First-principles data

## barium tantalum oxide (BaTaO3) (Pm-3m, no. 221)
CHGNet 0.3.0 (machine-learned potential) results
atomic volume: 14.1 Å³ per atom

## cadmium tin oxide (CdSnO3) (Pnma, no. 62)
r2SCAN meta-GGA results
remark: doubtful: it includes the strain energy of another functional's geometry
energy per atom referenced to the C2/m structure: -104.9 meV/atom

## Na4SeSO8 (F222), -1.2% uniaxial strain along [100]
r²SCAN+D3(BJ) results
elastic strain energy: 0.413 meV/atom
σ_uniaxial (tensile > 0): -0.880 GPa

## Bi2Te2Se, sheet
PBE+D3 results
calculated minimum direct band gap: 1.233 eV

## Y2ScAlO6 (P-6m2)
MACE-MPA-0 (machine-learned potential) results
remark: without LO-TO splitting
highest optical phonon frequency at Γ: 812 cm-1

## simple cubic Bi
PBE+D3(BJ) results
atomic volume: 33.6 Å³ per atom
measured: Bi (R-3m): volume = 34.99 Å³/atom (4 K, diffraction)

## PbGe7 (P3m1), +2% uniaxial strain along [0001]
r²SCAN+SOC results
electronic density of states near the Fermi level (within about 0.2 eV): 0.135 states/eV per atom

## magnesium vanadium oxide (MgV2O4) (I41/amd, no. 141), (001) plane strained biaxially by +1%, remaining dimensions unchanged
GGA-PBEsol results
mean nearest-neighbor separation: 1.972 Å
shortest center-to-vertex distance in the V coordination polyhedron: 2.008 Å
longest V–X distance (X = first-shell neighbor): 2.031 Å

## Ga2CO (R-3m, no. 166)
TPSS results
remark: doubtful: it includes the strain energy of another functional's geometry
formation energy per atom: -0.27 eV/atom

## SiSn (F-43m, no. 216)
GFN1-xTB (tight binding) results
energy per atom referenced to the P-3m1 structure: 128.0 meV/atom

## lanthanum yttrium scandium oxide (LaYSc2O6) (P-6m2, no. 187)
GGA-PBE results
atomic volume: 14.5 Å³ per atom

## CoAgCu2 (P2/m)
GGA-PBE results
net magnetic moment μ: 0.37 μB per atom

## Bi3SbS3Te3 (R3m), +2% uniaxial strain along [1-100]
DFT-LDA results
elastic strain energy: 2.119 meV/atom
σ_uniaxial (tensile > 0): 1.212 GPa

## AlInSb2 (P-4m2), +0.75% uniaxial strain along [001]
PET-OMAD-S (machine-learned potential) results
atomic volume: 31.8 Å³ per atom

## SrHF (F-43m, no. 216), under biaxial strain of +0.75% in the (001) plane
GGA-PBEsol results
lowest optical-branch frequency at the BZ center (negative for an imaginary mode): 216.8 cm-1
mean clamped-ion dielectric constant: 2.820

## lutetium oxide (Lu2O3) (P-3m1, no. 164), keeping the La2O3 lattice
GGA-PBEsol results
remark: doubtful
mean nearest-neighbor separation: 2.362 Å

## CuAu-ordered AgInSe2 (P-4m2), +3% biaxial strain in the (110) plane
MACE-MPA-0+D3(BJ) (machine-learned potential) results
lowest optical-branch frequency at the BZ center (negative for an imaginary mode): 24.20 cm-1

## Sn3S4Se2 (P3m1, no. 156), under biaxial strain of +2.4% in the (0001) plane
DFT-LDA results
calculated band gap Eg: 0.52 eV

## ZrHfS2Se2 (Cm, no. 8), uniaxially strained by +1.5% along [001]
PBE+D3(BJ) results
average electron effective mass: 0.49 m₀

## cubic SrZrO3 (Pm-3m)
MS2 results
remark: doubtful: it includes the strain energy of another functional's geometry
formation energy per atom: -3.45 eV/atom
measured: SrZrO3 (orthorhombic perovskite, Pnma): formation enthalpy = -1768 kJ/mol (powder, 298.15 K, emf third-law analysis combined with binary oxide data)

## PbCaSn2O6 (P4/mmm)
HSE06@PBE results
calculated minimum direct band gap: 3.901 eV

## tungsten titanium silicide (WTi3Si4) (Pmm2, no. 25)
LAK results
atomic volume: 14.9 Å³ per atom

## YNbFe4 intermetallic (F-43m, no. 216)
DFT-LDA results
electronic density of states near the Fermi level (within about 0.2 eV): 1.200 states/eV per atom
spin polarisation in the vicinity of the Fermi level: -19.52 %
largest on-site spin moment: 1.546 μB

## zinc-blende GaN (F-43m), +1.5% uniaxial strain along [001]
MACE-MPA-0 (machine-learned potential) results
elastic strain energy: 1.186 meV/atom
σ_uniaxial (tensile > 0): 2.242 GPa

## PtNi3Ge4 (Pm)
PET-OMat-S (machine-learned potential) results
atomic volume: 14.5 Å³ per atom

## scandium gold titanium oxide (ScAuTi2O6) (I-42m, no. 121)
r2SCAN meta-GGA results
remark: doubtful
directionally averaged hole effective mass (harmonic mean): 1.159 m₀

## YNiAl4 intermetallic (Cmcm, no. 63)
GGA-PBE results
net magnetic moment μ: 0.00 μB per atom

## tin germanide (Sn3Ge5) (P3m1, no. 156)
PBE0 results
calculated band gap Eg: 0.00 eV

## Pt2GeSi (Pmma, no. 51)
DFT-LDA results
electronic density of states near the Fermi level (within about 0.2 eV): 0.186 states/eV per atom

## Al4TeSeS2 (P3m1, no. 156), under biaxial strain of +0.5% in the (0001) plane
PBE+D3(BJ) results
strain along the (0001) plane normal: -0.282 %

## strontium tin titanium oxide (Sr2SnTiO6) (P4/mmm, no. 123)
mBJ results
calculated band gap Eg: 2.96 eV

## Ag2CuIn intermetallic (P3m1, no. 156)
PET-OMAD-S (machine-learned potential) results
remark: without LO-TO splitting
highest optical phonon frequency at Γ: 212 cm-1